At the DFT-LDA level, GaPO4 (I-4) shows a volume of 14.4 Å^3/atom. In experiments on GaPO4 (P3121), the volume is 12.74 Å³/atom (293 K, diffraction).